Calculated properties

indium gallium sulfide (InGaS3) [Cmc21], -2% uniaxial strain along [100] / HSE06+D3(BJ) / calculated band gap: 2.94 eV; vs measured: unstrained InGaS3 (P61): band gap = 2.73 eV (imaging spectroscopic ellipsometry)
K2HfCl2I4 [C2/m] / HSE06 / calculated band gap: 3.18 eV
AgSeO3 [P21/m], on the lattice of AgTeO3 / mBJ / calculated band gap: 1.50 eV
Zr3RhSi3Ge2 [P-62m], on the lattice of Zr3RhGa3Ge2 / HSE06 / calculated band gap: 0.00 eV
W-Ru-Al compound W2Ru3Al [P4/mmm] / MS2 / calculated band gap: 0.00 eV
iron manganese oxide (FeMnO3) [R-3] / HSE06 (remark: doubtful: the run may have ended in a false, metastable or unconverged electronic or spin state) / calculated band gap: 0.00 eV
Re-Ga compound Re5Ga [Cmmm], +3% biaxial strain in the (100) plane / MS-PBEl / calculated band gap: 0.00 eV
Ag2CdSiTe4 [I-42m] / PBEsol / calculated band gap: 0.23 eV
In3AlP3As [Amm2], -1.2% biaxial strain in the (010) plane / HSE06 / calculated band gap: 1.64 eV
tin silicide (SnSi4) [Imm2] / HSE06 / calculated band gap: 0.76 eV
SnGeSi [P3m1] / r2SCAN / calculated band gap: 0.00 eV
InGaS2 [R3m], -1% biaxial strain in the (0001) plane / HSE06+D3(BJ) / calculated band gap: 2.22 eV
In6Bi3Te2Se [C2/m] / HSE06 / calculated band gap: 0.00 eV
CoCuPd8 [Cmmm], at 9 GPa / vdW-DF / calculated band gap: 0.00 eV
CdZnO2 [P63/mmc] / r²SCANh / calculated band gap: 1.66 eV
strontium scandium ruthenium oxide (Sr2ScRuO6) [Fm-3m], on the lattice of Ba2ScRuO6 / PBEsol+DMFT / calculated band gap: 1.12 eV
macedonite (PTO), +1% biaxial strain in the (110) plane / evGW0@r²SCAN / calculated band gap: 3.53 eV
Ga4AlBAs6 [P3m1], on the lattice of Ga4AlBP6 / HSE06 / calculated band gap: 0.98 eV
TlCu2Bi [Pmmn] / r2SCAN / calculated band gap: 0.00 eV
strontium hafnium zirconium oxide (Sr2HfZrO6) [Pm] / PBEsol / calculated band gap: 3.73 eV
strontium palladium oxide (Sr2PdO3) [Immm] / PBEsol+DMFT / calculated band gap: 1.20 eV
Y-Rh-In compound YRhIn2 [Cmcm], +1.6% biaxial strain in the (100) plane / HSE06 / calculated band gap: 0.00 eV
nickel aluminum germanide (NiAlGe) [P4/nmm] / HSE06 / calculated band gap: 0.00 eV
potassium sodium zinc hydride (KNa2ZnH5) [Immm], -1% biaxial strain in the (001) plane / r²SCAN+D3(BJ)-ATM / calculated band gap: 1.31 eV
Ti-Pd-In compound TiPdIn [P63/mmc], on the lattice of TiPdAl / HSE06 / calculated band gap: 0.00 eV
Sr4ZnCdAs4 [Cm] / rev-vdW-DF2 / calculated band gap: 0.53 eV
hafnium zirconium nitride (Hf2ZrN) [Cmmm], +1.2% uniaxial strain along [010] / HSE06 / calculated band gap: 0.00 eV
MgZn5S2Se2Te2 [P1] / AM05 / calculated band gap: 1.10 eV
yttrium cesium oxide (YCsO2) [P63/mmc] / HSE06 / calculated band gap: 2.44 eV
Ti-Cu-Al compound TiCuAl [Imma] / BEEF-vdW / calculated band gap: 0.00 eV
lutetium tantalate (LuTaO4) [P2/c], +2.4% uniaxial strain along [010] / HSE06 (remark: doubtful: the k-points may have missed a band edge, or a crossing of bands) / calculated band gap: 6.15 eV
lead magnesium tin selenide (PbMgSnSe3) [Imm2] / revTPSS / calculated band gap: 0.33 eV